Calculated properties

Formula & Space group & Case & Method & Remark & Result & observed \\
\hline
TaW$_{3}$Te$_{8}$ & Imm2 & - & rev-vdW-DF2 & doubtful & density of electronic states g(E) within roughly 0.4 eV on either side of the Fermi level 0.305 states/eV per atom & - \\
Ni$_{3}$Pd$_{3}$Sn$_{2}$ & Pmm2 & keeping the Ni$_{3}$Cu$_{3}$Sn$_{2}$ lattice & optB88-vdW & - & density of electronic states g(E) within roughly 0.2 eV on either side of the Fermi level 0.507 states/eV per atom & - \\
SnSi$_{2}$O$_{6}$ & C222 & -1.6% (001) biaxial strain & DFT-PBEsol & - & calculated direct gap E$_{g}$,dir 3.227 eV & - \\
Si$_{7}$Ge & P$\bar{4}$3m & - & DFT-r2SCAN & - & modulus of rigidity (Hill average) 67.33 GPa; aggregate Young's modulus Y (VRH) 163.1 GPa; C11 163.1 GPa; C12 59.38 GPa; C44 80.20 GPa & - \\
Sn$_{7}$Si & P3m1 & +0.75% (10$\bar{1}$0) biaxial strain & DFT-PBEsol & - & energy difference ΔE with respect to the unstrained lattice 0.981 meV per atom; mean in-plane stress (negative in compression) 0.650 GPa & - \\
Cd$_{4}$SeTe$_{3}$ & P3m1 & +1% (0001) biaxial strain & MACE-MPA-0 (machine-learned potential) & without LO-TO splitting & highest-frequency Γ mode without LO–TO splitting 169 cm-1 & - \\
Ag$_{2}$V$_{3}$S$_{6}$Te & P$\bar{6}$2m & - & DFT (LDA) & - & density of electronic states g(E) within roughly 0.4 eV on either side of the Fermi level 0.460 states/eV per atom & - \\
In4Ga4P5As3 & Cm & - & MS2 & doubtful: it includes the strain energy of another functional's geometry & heat of formation -0.28 eV atom⁻¹ & - \\
Y3Mn6Al2 & I-42m & - & DFT-PBE & - & calculated gap between occupied and unoccupied bands at the sampled k-points (may overestimate the band gap, reported as 0 below 0.1 eV) 0.00 eV & - \\
potassium trifluorostannate(II) (KSnF$_{3}$) & Pm$\bar{3}$m & - & PET-OMat-S (machine-learned potential) & without LO-TO splitting & highest-frequency Γ mode without LO–TO splitting 123 cm-1 & - \\
BaCaHf$_{2}$O$_{6}$ & Pmm2 & - & DFT-PBE & - & calculated energy band gap 3.94 eV & - \\
Mo2SSe3 & - & sheet, +2% uniaxial strain along a shortest lattice vector & GFN1-xTB (tight binding) & - & lowest zone-center optical phonon frequency (negative if imaginary) 89.10 cm-1 & - \\
FeCoPdNi & Pmmm & +3% strain along the [010] axis, no transverse cell relaxation & BLYP & - & net spin moment 1.39 μB per atom & unstrained Fe0.25Co0.25Ni0.25Pd0.25 (alloy, Fm-3m): saturation moment per atom 1.478 μB (magnetization isotherm at 50 K) \\
YInN$_{2}$ & P2$_{1}$/m & - & HSE06@PBE & - & calculated energy band gap 1.58 eV & - \\
In$_{3}$ScO$_{6}$ & R3 & - & DFT-PBEsol & - & average electron effective mass 0.27 m_0 & - \\
Gd$_{2}$Zn$_{2}$SiO$_{7}$ & P$\bar{4}$2$_{1}$m & - & PBE+U & - & largest local magnetic moment (spin contribution) 6.840 Bohr magnetons & - \\
antimony telluride (Sb$_{2}$Te$_{3}$) & - & two-dimensional (2D) nanosheet, uniaxial strain of -1.6% parallel to the shortest primitive vector & DFT-PBEsol & - & energy difference ΔE with respect to the unstrained lattice 1.697 meV per atom; uniaxial membrane stress (negative in compression) -0.987 N/m & - \\
InVC2 & R3m & - & DFT-PBE & - & ρ 5.587 g cm⁻³; average nearest-neighbor distance 1.960 Å; lattice parameter a 3.440 Å; cell parameter along the c axis 16.51 Å; average In-site bond length (4 nearest neighbors) 2.224 Å & - \\
In3GaSe3S & P3m1 & -0.8% biaxial strain in the (0001) plane & PBE+D3(BJ) & - & volume 26.9 Å³ per atom & - \\
YLaAl2O6 & P-3m1 & - & DFT (LDA) & - & average electron effective mass 0.39 m_0 & - \\
Li2SbNbO6 & R-3 & +1.5% uniaxial strain along [0001] & MACE-MPA-0 (machine-learned potential) & without LO-TO splitting & highest-frequency Γ mode without LO–TO splitting 794 cm-1 & - \\
AgSbTi$_{2}$O$_{6}$ & R3 & -1.5% (0001) biaxial strain & DFT-PBE & - & harmonic mean of the directional hole effective masses 1.501 m_0; energy difference ΔE with respect to the unstrained lattice 4.375 meV per atom; mean in-plane stress (negative in compression) -3.252 GPa & - \\
W$_{2}$CoPt & Pmm2 & - & optB86b-vdW & - & volume 14.3 Å³ per atom & - \\
cubic double perovskite Ba$_{2}$MgOsO$_{6}$ & - & at p = 3 GPa & DFT-r2SCAN & - & volume 12.9 Å³ per atom & - \\